Calculated properties

[HSE06] sodium aluminum tin sulfide NaAlSnS4 in I-4: calculated band gap = 3.6 eV
[HSE06] PbCdOCl2 in C2/m: calculated band gap = 3.8 eV
[an optimally tuned hybrid with spin-orbit coupling] SnO in P213: calculated band gap = 3.1 eV [measured: SnO (P4/nmm): band gap = 0.7 eV (indirect, approximate)]
[r2SCAN] titanium hydride Ti4H5 in I4_1/amd: calculated band gap = 0.0 eV
[DD-r2SCANH with spin-orbit coupling] cesium indium bromide CsInBr3 in I4/m: calculated band gap = 1.8 eV
[r2SCAN] AlKS4Si in P422: calculated band gap = 3.9 eV
[HSE06] WO3 in P4/nmm: calculated band gap = 1.7 eV [measured: WO3 (P21/c): band gap = 2.6 eV]
[r2SCAN+D4] IIrTe in C2/m: calculated band gap = 0.9 eV
[GW (G0W0 from r2SCAN)] praseodymium tin sulfide Pr2SnS5 in Pbam (remark: 4f levels left out): calculated band gap = 0.7 eV
[HSE06] rubidium lithium lanthanum bromide Rb2LiLaBr6 in Fm-3m: calculated band gap = 5.3 eV
[r2SCAN+rVV10] TaBr2F2 in P21/c: calculated band gap = 1.2 eV
[PBE] EuCo2Si2 in I4/mmm: calculated band gap = 0.0 eV [measured: band gap = 0 eV (a metal, no gap)]
[DD-RSH-CAM with spin-orbit coupling] defect chalcopyrite CdAl2S4 in I-4: calculated band gap = 4.8 eV [measured: band gap = 4.2 eV (tetragonal, approximate)]
[HSE06] lutetium mercury fluoride Lu2HgF6 in Fm-3m: calculated band gap = 5.0 eV
[G0W0 with spin-orbit coupling] cesium rubidium bismuth fluoride Cs2RbBiF6 in Fm-3m: calculated band gap = 6.9 eV
[HSE06] Br2Cl4Pd3 in C2/m: calculated band gap = 1.9 eV
[r2SCAN] intermetallic Li4CaPb2 in R-3m, no spin: calculated band gap = 0.0 eV
[r2SCAN+rVV10] Br4CrI3Mn2 in C2/m: calculated band gap = 0.2 eV
[r2SCAN+rVV10] hafnium niobium selenide HfNbSe4 in R3m: calculated band gap = 0.0 eV
[HSE06] sodium silver palladium bromide NaAgPdBr6 in R3: calculated band gap = 1.2 eV
[HSE06] Ba2LuNbO6 in R-3: calculated band gap = 4.6 eV
[r2SCAN] α-CsCl in Pm-3m: calculated band gap = 5.9 eV [measured: band gap = 8.3 eV (CsCl type, mostly low-temperature values)]
[r2SCAN] iron platinum hydride FePt3H in Pm-3m: calculated band gap = 0.0 eV
[HSE06+D3] FrAlHBr3 in P21/c: calculated band gap = 6.1 eV